tetragonal Ga$_2$AlP$_2$Sb (I-4m2) was studied in DFT-PBE, where its formation energy per atom equals -0.34 eV atom⁻¹.

When Ag3Sb (Pmmn) is measured, the formation enthalpy is 0.002928 eV/atom (powder, EMF of galvanic cells). orthorhombic Ag$_3$Sb (Pmmn) was studied in PET-OMat-S (machine-learned potential), where its formation energy per atom equals 0.02 eV atom⁻¹.

Ta3W2C5 (Immm) was studied in PET-MAD-S 1.6 (machine-learned potential), where its formation energy per atom equals -0.35 eV atom⁻¹.

Within DFT-PBE, orthorhombic FeNiB$_2$ (Pmn2$_1$) is found to have a formation energy per atom of -0.33 eV atom⁻¹.

When ZrNi (Cmcm) is measured, the formation enthalpy is -97.1 kJ/mol, or -0.503 eV/atom (powder, calorimetry). Within DFT-PBEsol, CrB-type ZrNi is found to have a formation energy per atom of -0.49 eV atom⁻¹.

Within MACE-MPA-0 (machine-learned potential), rhombohedral Al$_5$As$_3$Sb$_2$ (R3m) is found to have a formation energy per atom of -0.32 eV atom⁻¹.

orthorhombic TaNbN$_2$ (Pmm2) was studied in BLYP (remark: doubtful: it includes the strain energy of another functional's geometry), where its formation energy per atom equals -1.27 eV atom⁻¹.

Within optB88-vdW, a nanosheet of monoclinic NbSnS$_4$ (C2/m) (1L nanosheet) (remark: doubtful: it includes the strain energy of another functional's geometry) is found to have a formation energy per atom of -0.68 eV atom⁻¹.

Within DFT-PBE, triclinic CdZnAl$_3$GaO$_8$ (P-1) is found to have a formation energy per atom of -2.16 eV atom⁻¹.

Experimentally, ZrTe2 (P-3m1) has a formation enthalpy of -294.1 kJ/mol (powder, 298.15 K, fluorine combustion calorimetry). trigonal ZrTe$_2$ (P-3m1) was studied in PBE+D3(BJ), where its formation energy per atom equals -0.89 eV atom⁻¹.

Within PET-OMAD-S (machine-learned potential), hexagonal WMoB$_4$ (P-6m2) is found to have a formation energy per atom of -0.43 eV atom⁻¹.

Within WC, trigonal C$_2$Si (P3m1) (remark: doubtful: it includes the strain energy of another functional's geometry) is found to have a formation energy per atom of 0.25 eV atom⁻¹.

Measurements on Bi2Te3 (R-3m) find a formation enthalpy of -77.4 kJ/mol (298 K). rhombohedral Bi$_2$Te$_3$ (R-3m) was studied in PBE+D4, where its formation energy per atom equals -0.23 eV atom⁻¹.

Within DFT-r2SCAN, monoclinic Hf$_3$VO$_8$ (C2/m) (remark: doubtful: it includes the strain energy of another functional's geometry) is found to have a formation energy per atom of -3.42 eV atom⁻¹.

Within DFT-PBE, hexagonal SrAgAs (P6$_3$/mmc) (remark: doubtful: it includes the strain energy of another functional's geometry) is found to have a formation energy per atom of -0.78 eV atom⁻¹.

Experimentally, MgCuAl2 (Cmcm) has a formation enthalpy of -63.22 kJ/mol. Within DFT (LDA), orthorhombic MgCuAl$_2$ (Cmcm) (remark: doubtful: it includes the strain energy of another functional's geometry) is found to have a formation energy per atom of -0.20 eV atom⁻¹.

Within MACE-MPA-0 (machine-learned potential), monoclinic GaB$_5$Sb$_6$ (Cm) is found to have a formation energy per atom of 0.35 eV atom⁻¹.

hexagonal La$_2$Pd$_4$Zn$_3$Ge$_3$ (P6/mmm) was studied in DFT-PBEsol, where its formation energy per atom equals -0.64 eV atom⁻¹.

WMoGeSi3 (Cm) was studied in PW91 (remark: doubtful: it includes the strain energy of another functional's geometry), where its formation energy per atom equals -0.25 eV atom⁻¹.

Within DFT-PBE, hexagonal Nb$_3$VN$_4$ (P-6m2) (remark: doubtful: it includes the strain energy of another functional's geometry) is found to have a formation energy per atom of -1.28 eV atom⁻¹.

Within SevenNet-0 (machine-learned potential), monoclinic Rh$_3$Te$_4$ (C2/m) is found to have a formation energy per atom of -0.40 eV atom⁻¹.

monoclinic MgZn$_3$Ge$_4$O$_{12}$ (C2) was studied in DFT-PBEsol, where its formation energy per atom equals -1.77 eV atom⁻¹.

MgZn4SSe4 (R3m) was studied in DFT-PBE, where its formation energy per atom equals -0.82 eV atom⁻¹.

ZnCdSe2 (R3m) was studied in DFT-PBEsol, where its formation energy per atom equals -0.59 eV atom⁻¹.

Measurements on AuBr (phase not stated) find a formation enthalpy of -14 kJ/mol (298 K). I-AuBr (I4$_1$/amd) was studied in DFT-PBEsol, where its formation energy per atom equals -0.13 eV atom⁻¹.

Within DFT-PBE, monoclinic InAl$_2$N$_3$ (Cm) (remark: doubtful: it includes the strain energy of another functional's geometry) is found to have a formation energy per atom of -0.97 eV atom⁻¹.

Within PBEsol+D3(BJ), orthorhombic Ca$_8$Bi$_4$SO (Cmmm) is found to have a formation energy per atom of -1.57 eV atom⁻¹.

Within DFT-r2SCAN, trigonal CoCuSn$_2$ (P-3m1) (remark: doubtful: it includes the strain energy of another functional's geometry) is found to have a formation energy per atom of 0.08 eV atom⁻¹.

Within PET-MAD-S 1.6 (machine-learned potential), monoclinic Ga$_{10}$SbP$_7$As$_2$ (Pm) is found to have a formation energy per atom of -0.45 eV atom⁻¹.

Within DFT-PBE, HfSn3O8 (I-42m) is found to have a formation energy per atom of -1.95 eV atom⁻¹.

Within PET-OMAD-S (machine-learned potential), CaPtGa (Pnma) is found to have a formation energy per atom of -0.90 eV atom⁻¹.

Within MACE-MPA-0 (machine-learned potential), monoclinic Sc$_3$Al$_2$GaN$_6$ (C2/m) is found to have a formation energy per atom of -1.26 eV atom⁻¹.